Calculated properties

CuCo3Sc4 (P4/mmm); r²SCAN; surface energy for the energetically favored orientation and termination 1.02 J/m^2; work function Φ for the most stable facet and termination 3.38 eV
Zn22Ni3 (C2/m); r²SCAN; formation energy per atom -0.1 eV per atom
Ag2BeGeSe4 (I-4), (101) surface; r²SCAN+rVV10; surface energy per unit area 0.5 J/m^2
(110) Pd2B surface (Pnnm); r²SCAN; H2O adsorption energy ΔE_ads in the molecular state from r2SCAN -0.58 eV
BiLuO3 (R3c); HSE; magnetic moment 0.0 μB per atom
ZrGeSb (P4/nmm); r²SCAN; bulk elastic modulus 105 GPa
BaFeTeO6 (P312); r²SCAN+U; bulk elastic modulus 93 GPa
(110) Al2Ir3C surface (P4132); r²SCAN (remark: perhaps lowered by a distortion); surface energy per unit area 1.1 J/m^2
SnSi2O6 (C2/c); r²SCAN; formation energy per atom -2.6 eV per atom
HfRb2Se3 (Cmcm); r²SCAN+rVV10; formation energy per atom -1.6 eV per atom
SnSe3 (P21/m); optB86b-vdW; depth of the highest occupied state below the vacuum level in an isolated layer 5.27 eV; vacuum level difference across the freestanding monolayer 0.00 eV; calculated bulk-to-monolayer band-gap widening 0.00 eV; areal magnetization of an isolated monolayer 0 μB per nm²; layer exfoliation energy 38.9 meV/Å^2
(010) NaGeTe2 surface (P-1); r²SCAN+rVV10; surface energy per unit area 0.4 J/m^2
AlY (Cmcm); r²SCAN; calculated band gap E_g 0.0 eV
Ga2Y5Sb2 (Cmce); r²SCAN; highest magnetic moment on any atom 0.13 Bohr magnetons; spontaneous magnetization 0.05 T; magnitude of the spin polarisation of the Fermi-level density of states 77 %; ferromagnetic stabilization energy relative to the lowest competing magnetic order 9 meV per magnetic atom
CoSc2 (I4/mcm); r²SCAN; volume per atom 19 Å^3/atom; vs experiment: volume 19.04 Å³/atom (diffraction)
(111) A15 PtTi3 surface; r²SCAN; surface energy per unit area 2.2 J/m^2